wurtzite CdSe (P63mc): theory against experiment

Lattice constant a
- calculated, DFT (LDA): 4.253 Å
- calculated, AM05: 4.318 Å
- calculated, OFR2: 4.302 Å
- calculated, vdW-DF3-opt2: 4.334 Å
- calculated, DFT-PBEsol: 4.307 Å
- calculated, r2SCAN-L: 4.356 Å
- calculated, LAK: 4.408 Å
- calculated, PBE+D3: 4.322 Å
- calculated, HSE06+D3: 4.282 Å
- calculated, DFT-PBE: 4.383 Å
- calculated, PBE0: 4.347 Å
- calculated, DFT-HSE06: 4.348 Å
- calculated, DFT-r2SCAN: 4.343 Å
- calculated, rVV10: 4.393 Å
- lab: 4.299 Å (wurtzite)
- lab: 6.05 Å

Poisson's ratio
- calculated, r2SCANh: 0.367
- calculated, DFT-PBEsol: 0.37
- calculated, DFT-r2SCAN: 0.368
- calculated, PBE0: 0.354
- calculated, Stillinger-Weber (force field): 0.255
- calculated, PBEsol+D3(BJ): 0.388
- calculated, SCAN: 0.369
- calculated, optB86b-vdW: 0.376
- calculated, DFT (LDA): 0.376
- calculated, B3LYP: 0.333
- calculated, DFT-PBE: 0.353
- calculated, PET-OMat-S (machine-learned potential): 0.343
- calculated, r2SCAN+SOC: 0.368
- calculated, PET-OMAD-S (machine-learned potential): 0.373
- lab: 0.37
- lab: 0.38 (polycrystal, 295 K, from pulse-echo speeds of sound)

C44
- calculated, MACE-MPA-0 (machine-learned potential): 11.23 GPa
- calculated, PBE+rVV10L: 11.66 GPa
- calculated, PBE0: 14.2 GPa
- calculated, PET-MAD-S 1.6 (machine-learned potential): 13.78 GPa
- calculated, LAK: 13.8 GPa
- calculated, DFT-PBE: 12.71 GPa
- calculated, DFT (LDA): 13.27 GPa
- calculated, DFT-PBEsol: 12.7 GPa
- calculated, r2SCAN+rVV10 and r2SCAN: 12.1 GPa
- calculated, optB88-vdW: 11.2 GPa
- calculated, DFT-HSE06: 13.99 GPa
- calculated, DFT-r2SCAN: 12.86 GPa
- calculated, SevenNet-0+D3(BJ) (machine-learned potential): 10.08 GPa
- calculated, r2SCAN+D3: 12.4 GPa
- lab: 13 GPa
- lab: 13.4 GPa (hexagonal, single crystal, 298 K)
- lab: 13.2 GPa (at room temperature, on a single crystal)